HSE run on AgInTe2 in P-4m2 finished: calculated E_g = 0.67 eV [lab value: AgInTe2 (I-42d): band gap = 1.04 eV]